Computed values

As measured, InN (P63mc) has a formation enthalpy of -17 kJ/mol. PET-MAD-S 1.6 (machine-learned potential) predicts that InN (indium(III) nitride) (P-6m2) has a formation energy of 0.4 eV per atom.
DFT (PBE) gives rock salt silicon carbide (Fm-3m) an electronic density of states near the Fermi level (within about 0.2 eV) of 0.135 states/eV per atom.
DFT (PBE) predicts that Li2NbBiO6 (R-3) (+2.25% biaxial strain in the (0001) plane, other dimensions held) has an average electron effective mass of 0.77 mₑ.
optB86b-vdW predicts that VC (vanadium monocarbide) (Fm-3m) (on the lattice of NbC) has an electronic density of states near the Fermi level (within about 0.2 eV) of 0.810 states/eV per atom, a mean Fermi velocity ⟨vF⟩ of 3.510 10⁵ m/s and a highest spin moment of any atom of 0.000 μB.
r2SCAN meta-GGA gives PtCo3Ge2Si2 (Pm) a calculated band gap of 0.0 eV.
Experimentally, CoFe (Pm-3m) has a volume of 11.66 Å³/atom (diffraction). DFT (PBEsol) gives CoFe (Pm-3m) a mean atomic volume of 11 Å³/atom.
optB88-vdW gives ordered In0.6Ga0.4P0.2As0.8 (Imm2) a mean atomic volume of 26 Å³/atom.
DFT (PBE) predicts that LaSnAlTiO6 (F-43m) has a mean atomic volume of 12 Å³/atom.
BLYP gives ordered Sn0.125Si0.875 (P3m1) (+3.6% uniaxial strain along [0001]) a calculated band gap of 0.0 eV.
DFT (PBE) predicts that CoIrNi2Ge4 (Pm) has an electronic density of states near the Fermi level (within about 0.2 eV) of 0.317 states/eV per atom.
DFT-LDA gives TiTa2NbC4 (Cmmm) (+1.6% biaxial strain in the (001) plane, other dimensions held) an average distance from each atom to its closest neighbor of 2.207 angstrom, a shortest Ti–neighbor distance in the first coordination shell of 2.192 angstrom and a longest Ti bond length in the first coordination shell of 2.209 angstrom.
DFT (PBEsol) predicts that Fe3Pt2Co3 (P-4m2) has a net magnetization of 1.7 μB per atom.
HSE06@PBE predicts that ordered Ge0.5Sn0.5O2 (Cmmm) (-1.5% uniaxial strain along [010]) has a calculated band gap of 2.8 eV.
HSE06 hybrid DFT predicts that InGa3As3Bi (Amm2) (remark: doubtful: the step to a band edge, which was taken from another method's bands, may not hold here) has a calculated band gap of 0.0 eV.
DFT (PBEsol) predicts that ordered Hf0.5Ti0.5N (P-6m2) (-2% biaxial strain in the (11-20) plane) has an a-axis length of 2.993 angstrom, a length of lattice vector c of 5.117 angstrom, a volumetric mass density of 10.48 g cm⁻³, an average distance from each atom to its closest neighbor of 2.121 angstrom, a shortest Hf–neighbor distance in the first coordination shell of 2.176 angstrom and a longest Hf bond length in the first coordination shell of 2.201 angstrom.
MACE-MPA-0 (machine-learned potential) gives ZnCoTe2 (Pmmm) a formation energy of 0.1 eV per atom.